Computed values

formula, symmetry, case, lab value, theory, remark, result
Rh3Al5, #187, -, -, LDA, -, calculated band gap 0.00 eV
CuAu-ordered GaAlAs2, P-4m2, -, -, r2SCAN, -, volume 22.8 Å³/atom
Zr3S2Se4, #146, -, -, vdW-DF-C09, -, hole mass (harmonic mean over directions) 0.601 m_e
SrAg4P2, #166, -, -, HSE06, -, elastic constant C33 99.40 GPa; elastic constant C44 24.18 GPa; Poisson's ratio (Hill average) 0.327; longitudinal speed of sound in a polycrystal 3.898 km/s; transverse speed of sound in a polycrystal 1.978 km/s; elastic Debye temperature 243.2 K
BeCd4SSe4, #160, -, -, PET-OMat-S (machine-learned potential), -, formation energy -0.59 eV/atom
In2Al, P4/mmm, -, -, SOGGA, -, "density of states within about 0.2 eV of the Fermi level 0.435 states/eV per atom; Drude plasma energy (mean over directions) 9.647 eV; Drude plasma energy (in the basal plane) 9.423 eV; Drude plasma energy (along c) 10.08 eV; resistivity times mean free path, ρλ (mean over directions) 7.461 10⁻¹⁶ Ω m²; resistivity times mean free path, ρλ (in the basal plane) 7.742 10⁻¹⁶ Ω m²"
PdAuAgIn, I-4m2, -3.6% biaxial strain in the (100) plane, -, HSE06, -, calculated band gap 0.00 eV
BaAl2Te4, I422, -, -, HSE06, -, calculated smallest direct gap 2.479 eV
CsAlS2, #15, +0.8% uniaxial strain parallel to [010], -, MACE-MPA-0 (machine-learned potential), -, volume 32.4 Å³/atom
TiAgZn, P-6m2, on the lattice of HfAgZn, -, r2SCAN, without LO-TO splitting, highest zone-center phonon frequency 182 cm-1
AgInTe2, #122, P = 2 GPa, "AgInTe2 (chalcopyrite, I-42d) at ambient pressure: band gap 0.96 eV", HSE06, -, calculated band gap 1.09 eV
DyFe2O6, P-31m, -, -, CHGNet 0.3.0 (machine-learned potential), -, elastic constant C44 45.38 GPa; Poisson's ratio (Hill average) 0.401; longitudinal speed of sound in a polycrystal 5.049 km/s; transverse speed of sound in a polycrystal 2.055 km/s; elastic Debye temperature 303.4 K
Nb2WO8, #8, -, -, r2SCAN, -, formation energy -2.67 eV/atom
Cs4TlICl4, #87, -, -, HISS+SOC, doubtful: it includes the strain energy of another functional's geometry, energy of mixing from Cs4TlCl5 and Cs4TlI5 in the I4 structure 17.01 meV/atom
SbTeCl, #186, -, -, rev-vdW-DF2, without LO-TO splitting, highest zone-center phonon frequency 214 cm-1
Zr5Ru3, P4/mmm, -1.5% uniaxial strain along [110], -, r²SCAN+SOC, -, calculated band gap 0.00 eV
ZnCd2Se3, #156, -3% uniaxial strain parallel to [0001], -, r2SCAN, without LO-TO splitting, highest zone-center phonon frequency 236 cm-1
Pt3S2, R32, -, -, HSE06, -, calculated band gap 0.00 eV
RuNiPt2, #225, in the unit cell of RuNiAl2, -, LDA, -, density of states within about 0.2 eV of the Fermi level 1.405 states/eV per atom; mean Fermi velocity 2.718 10⁵ m/s; spin polarisation near the Fermi level -11.03 %; largest spin moment on one atom 0.772 μB
Cs4HFBr2, P2/m, -, -, PBEsol, -, shear modulus (Hill average) 6.49 GPa; Young's modulus (Hill average) 16.71 GPa; highest zone-centre vibration of the computed cell 529.9 cm⁻¹; Poisson's ratio (Hill average) 0.288; longitudinal speed of sound in a polycrystal 2.319 km/s; transverse speed of sound in a polycrystal 1.265 km/s
TiPdPtAu, #119, -, -, r2SCAN, -, "density of states within about 0.2 eV of the Fermi level 0.373 states/eV per atom; mean Fermi velocity 4.994 10⁵ m/s; Drude plasma energy (mean over directions) 4.201 eV; Drude plasma energy (in the basal plane) 3.801 eV; Drude plasma energy (along c) 4.905 eV; resistivity times mean free path, ρλ (mean over directions) 15.49 10⁻¹⁶ Ω m²"
WRu2Cu, #47, -, -, HSE06, -, formation energy 0.04 eV/atom
moissanite-6H (SiC), -, (0001) in-plane biaxial strain of +1.6%, "unstrained SiC (6H, P63mc): band gap 2.86 eV (300 K)", evGW0@PBEsol, -, calculated band gap 2.82 eV
HgAs2, #33, -, -, HSE06, -, bulk modulus 48 GPa
tetragonal Fe2B, #140, P = 8 GPa, -, HSE06, -, lowest optical phonon at the zone centre (negative if imaginary) -180.9 cm⁻¹
GaN, #136, -, GaN (P63mc): volume 11.52 Å³/atom (diffraction), LDA, -, volume 12.0 Å³/atom
InGa2BSb4, #160, -, -, MACE-MPA-0 (machine-learned potential), -, elastic constant C44 18.41 GPa; Poisson's ratio (Hill average) 0.316; Vickers hardness (empirical estimate) 3.178 GPa; longitudinal speed of sound in a polycrystal 3.771 km/s; transverse speed of sound in a polycrystal 1.956 km/s; elastic Debye temperature 213.7 K
Sc6Ru2LiAg3, I4mm, -, -, r²SCAN+rVV10, -, density of states within about 0.4 eV of the Fermi level 0.668 states/eV per atom; energy of mixing from Sc3RuAg2 and Sc3RuLi2 in the P4/mmm structure -14.86 meV/atom
Li3TaSe2Te2, Cmm2, -, -, PBEsol, doubtful, mean electron effective mass 1.32 m_e
TiNbNi, Ima2, -, -, vdW-DF3-opt2, -, density of states within about 0.2 eV of the Fermi level 1.065 states/eV per atom
CrFeCoPb, #216, -, -, PET-OMat-S (machine-learned potential), -, lowest optical phonon at the zone centre (negative if imaginary) 170.1 cm⁻¹
ScZr3Ge2, #115, -, -, PBEsol, -, bulk modulus 115 GPa